DFT results

According to PET-OMat-S (machine-learned potential), Co2Cu2Al in I4/mmm has a cell volume per atom of 11.5 A^3/atom.

At the PET-OMat-S (machine-learned potential) level, epsilon-indium sulphide shows a cell volume per atom of 22.9 A^3/atom. Experiment gives it a volume of 21.83 Å³/atom (diffraction).

According to PBEsol+D3, MgPb₃I₈ in P2/m, monoclinic has a cell volume per atom of 38.5 A^3/atom.

At the SevenNet-l3i5 (machine-learned potential) level, rock salt barium selenide in Fm3̄m, cubic shows a cell volume per atom of 37.4 A^3/atom. In experiments on it, the volume is 35.94 Å³/atom (diffraction).